Computed values

DFT-r2SCAN run on NbSiAs (No. 129) (remark: doubtful) finished: phonon resistivity ρph perpendicular to c at T = 300 K = 37.38 uOhm cm, phonon-induced electrical resistivity in the c direction at 300 K = 53.66 uOhm cm, λ = 0.159, conduction-electron mean free path at 300 K = 13.20 nm; vs experimental value: resistivity = 410 μΩ cm (300 K)
DFT-r2SCAN run on VPdS2 (R-3m) finished: phonon resistivity ρph perpendicular to c at T = 300 K = 23.53 uOhm cm, phonon-induced electrical resistivity in the c direction at 300 K = 105.6 uOhm cm, λ = 0.249, conduction-electron mean free path at 300 K = 8.551 nm
DFT-r2SCAN run on SrSi2 (No. 194) finished: phonon resistivity ρph perpendicular to c at T = 300 K = 22.59 uOhm cm, phonon-induced electrical resistivity in the c direction at 300 K = 26.51 uOhm cm, λ = 0.381, conduction-electron mean free path at 300 K = 10.16 nm
DFT-r2SCAN run on Ir2PdAl3 (No. 123) finished: phonon resistivity ρph perpendicular to c at T = 300 K = 6.755 uOhm cm, phonon-induced electrical resistivity in the c direction at 300 K = 4.882 uOhm cm, λ = 0.175, conduction-electron mean free path at 300 K = 38.49 nm
DFT-r2SCAN run on BaNiSn2Ge (No. 107) finished: phonon resistivity ρph perpendicular to c at T = 300 K = 24.46 uOhm cm, phonon-induced electrical resistivity in the c direction at 300 K = 30.61 uOhm cm, λ = 0.361, conduction-electron mean free path at 300 K = 8.658 nm
DFT-r2SCAN run on Ba2CuZnAl2 (No. 187) finished: phonon resistivity ρph perpendicular to c at T = 300 K = 36.95 uOhm cm, λ = 0.799, conduction-electron mean free path at 300 K = 2.872 nm
DFT-r2SCAN run on SrPd2P2 (No. 139) finished: phonon resistivity ρph perpendicular to c at T = 300 K = 36.40 uOhm cm, phonon-induced electrical resistivity in the c direction at 300 K = 13.84 uOhm cm, λ = 0.527, conduction-electron mean free path at 300 K = 6.514 nm; vs experimental value: electron–phonon coupling constant = 0.42 (single crystal, by McMillan's formula)
DFT-r2SCAN run on WIrCu (No. 129) finished: phonon resistivity ρph perpendicular to c at T = 300 K = 12.88 uOhm cm, phonon-induced electrical resistivity in the c direction at 300 K = 31.80 uOhm cm, λ = 0.461, conduction-electron mean free path at 300 K = 5.410 nm
DFT-r2SCAN run on PdNiAgIn2 (P3m1), at 12 GPa finished: phonon resistivity ρph perpendicular to c at T = 300 K = 7.597 uOhm cm, phonon-induced electrical resistivity in the c direction at 300 K = 12.55 uOhm cm, λ = 0.363, conduction-electron mean free path at 300 K = 11.04 nm
DFT-r2SCAN run on TiTa2AlC2 (No. 194), cell parameters taken from TiMo2AlC2 finished: phonon resistivity ρph perpendicular to c at T = 300 K = 13.66 uOhm cm, phonon-induced electrical resistivity in the c direction at 300 K = 50.81 uOhm cm, λ = 0.264, conduction-electron mean free path at 300 K = 10.92 nm
DFT-PBEsol run on SrAgPt2Sn (No. 119), cell parameters taken from SrMgPt2Sn finished: phonon resistivity ρph perpendicular to c at T = 300 K = 18.71 uOhm cm, phonon-induced electrical resistivity in the c direction at 300 K = 20.93 uOhm cm, λ = 0.448, conduction-electron mean free path at 300 K = 7.450 nm
DFT-r2SCAN run on δ′-NbN finished: phonon resistivity ρph perpendicular to c at T = 300 K = 19.55 uOhm cm, phonon-induced electrical resistivity in the c direction at 300 K = 15.38 uOhm cm, λ = 0.183, conduction-electron mean free path at 300 K = 15.49 nm; vs experimental value: NbN (Fm-3m): electron–phonon coupling constant = 0.906 (by McMillan's formula); NbN (cubic, Fm-3m): resistivity = 58 μΩ cm; NbN (phase not stated): resistivity = 58 μΩ cm
DFT-r2SCAN run on LuIr2Al3 (No. 191) finished: phonon resistivity ρph perpendicular to c at T = 300 K = 33.35 uOhm cm, phonon-induced electrical resistivity in the c direction at 300 K = 9.788 uOhm cm, λ = 0.571, conduction-electron mean free path at 300 K = 7.720 nm
DFT-r2SCAN run on AuNi2Si (No. 140) finished: phonon resistivity ρph perpendicular to c at T = 300 K = 22.31 uOhm cm, phonon-induced electrical resistivity in the c direction at 300 K = 14.07 uOhm cm, λ = 0.319, conduction-electron mean free path at 300 K = 6.291 nm
DFT-r2SCAN run on V4AgCuC2 (No. 187) finished: phonon resistivity ρph perpendicular to c at T = 300 K = 46.40 uOhm cm, phonon-induced electrical resistivity in the c direction at 300 K = 33.66 uOhm cm, λ = 0.604, conduction-electron mean free path at 300 K = 3.104 nm
DFT-r2SCAN run on Hf2NiAu (No. 99) finished: phonon resistivity ρph perpendicular to c at T = 300 K = 20.36 uOhm cm, phonon-induced electrical resistivity in the c direction at 300 K = 24.69 uOhm cm, λ = 0.319, conduction-electron mean free path at 300 K = 6.475 nm
DFT-PBEsol run on TiCd2 (No. 129), cell parameters taken from TiAg2 finished: phonon resistivity ρph perpendicular to c at T = 300 K = 26.69 uOhm cm, phonon-induced electrical resistivity in the c direction at 300 K = 37.19 uOhm cm, λ = 0.785, conduction-electron mean free path at 300 K = 7.259 nm
DFT-r2SCAN run on HfIr2In (No. 139) finished: phonon resistivity ρph perpendicular to c at T = 300 K = 32.27 uOhm cm, phonon-induced electrical resistivity in the c direction at 300 K = 3.074 uOhm cm, λ = 0.177, conduction-electron mean free path at 300 K = 23.14 nm
DFT-r2SCAN run on Nb4CN2 (No. 119) finished: phonon resistivity ρph perpendicular to c at T = 300 K = 44.13 uOhm cm, phonon-induced electrical resistivity in the c direction at 300 K = 56.41 uOhm cm, λ = 0.836, conduction-electron mean free path at 300 K = 2.639 nm
DFT-r2SCAN run on V2NiSi2 (No. 127) finished: phonon resistivity ρph perpendicular to c at T = 300 K = 102.6 uOhm cm, phonon-induced electrical resistivity in the c direction at 300 K = 98.20 uOhm cm, λ = 0.781, conduction-electron mean free path at 300 K = 1.897 nm
DFT-r2SCAN run on Ta (Im-3m), -1% uniaxial strain along [001] finished: phonon resistivity ρph perpendicular to c at T = 300 K = 14.34 uOhm cm, phonon-induced electrical resistivity in the c direction at 300 K = 13.88 uOhm cm, λ = 1.013, conduction-electron mean free path at 300 K = 3.387 nm; vs experimental value: unstrained Ta (Im-3m): resistivity = 12.4 μΩ cm (bulk), electron–phonon coupling constant = 0.65 (by McMillan's formula, from Tc and Debye temperature, mu* = 0.13); unstrained Ta (body-centered cubic, Im-3m): resistivity = 13.5 μΩ cm (293 K)
DFT-PBEsol run on ordered Zr0.5Ti0.5N (No. 187) finished: phonon resistivity ρph perpendicular to c at T = 300 K = 23.74 uOhm cm, phonon-induced electrical resistivity in the c direction at 300 K = 9.389 uOhm cm, λ = 0.312, conduction-electron mean free path at 300 K = 10.09 nm
DFT-r2SCAN run on W4Nb3 (R3m) finished: phonon resistivity ρph perpendicular to c at T = 300 K = 5.628 uOhm cm, phonon-induced electrical resistivity in the c direction at 300 K = 5.821 uOhm cm, λ = 0.230, conduction-electron mean free path at 300 K = 16.91 nm
DFT-PBEsol run on YAuInAl4 (P4/mmm), on the lattice of YRhInAl4 finished: phonon resistivity ρph perpendicular to c at T = 300 K = 17.66 uOhm cm, phonon-induced electrical resistivity in the c direction at 300 K = 31.82 uOhm cm, λ = 0.432, conduction-electron mean free path at 300 K = 8.790 nm
DFT-r2SCAN run on TiNb5N6 (R32) finished: phonon resistivity ρph perpendicular to c at T = 300 K = 27.00 uOhm cm, phonon-induced electrical resistivity in the c direction at 300 K = 41.84 uOhm cm, λ = 0.235, conduction-electron mean free path at 300 K = 6.820 nm
DFT-r2SCAN run on Ti4GaO2S (No. 187) (remark: doubtful) finished: phonon resistivity ρph perpendicular to c at T = 300 K = 159.9 uOhm cm, phonon-induced electrical resistivity in the c direction at 300 K = 156.7 uOhm cm, λ = 1.105, conduction-electron mean free path at 300 K = 1.439 nm
DFT-r2SCAN run on Ta4ZrVN6 (No. 174) finished: phonon resistivity ρph perpendicular to c at T = 300 K = 26.66 uOhm cm, phonon-induced electrical resistivity in the c direction at 300 K = 21.99 uOhm cm, λ = 0.281, conduction-electron mean free path at 300 K = 12.03 nm
DFT-r2SCAN run on Ta3WMo2 (P4/mmm) finished: phonon resistivity ρph perpendicular to c at T = 300 K = 5.634 uOhm cm, phonon-induced electrical resistivity in the c direction at 300 K = 7.058 uOhm cm, λ = 0.337, conduction-electron mean free path at 300 K = 13.13 nm
DFT-r2SCAN run on Ta2ZnGa3 (No. 166) finished: phonon resistivity ρph perpendicular to c at T = 300 K = 15.33 uOhm cm, phonon-induced electrical resistivity in the c direction at 300 K = 17.20 uOhm cm, λ = 0.254, conduction-electron mean free path at 300 K = 12.67 nm
DFT-r2SCAN run on TiTa2WN4 (No. 156) (remark: doubtful) finished: phonon resistivity ρph perpendicular to c at T = 300 K = 45.45 uOhm cm, phonon-induced electrical resistivity in the c direction at 300 K = 297.5 uOhm cm, λ = 0.209, conduction-electron mean free path at 300 K = 7.506 nm
DFT-r2SCAN run on Ta4NbVN6 (P-6) (remark: doubtful) finished: phonon resistivity ρph perpendicular to c at T = 300 K = 27.32 uOhm cm, phonon-induced electrical resistivity in the c direction at 300 K = 29.71 uOhm cm, λ = 0.112, conduction-electron mean free path at 300 K = 20.28 nm
DFT-r2SCAN run on Mg2RhAu4 (No. 139) finished: phonon resistivity ρph perpendicular to c at T = 300 K = 10.97 uOhm cm, phonon-induced electrical resistivity in the c direction at 300 K = 19.97 uOhm cm, λ = 0.232, conduction-electron mean free path at 300 K = 13.19 nm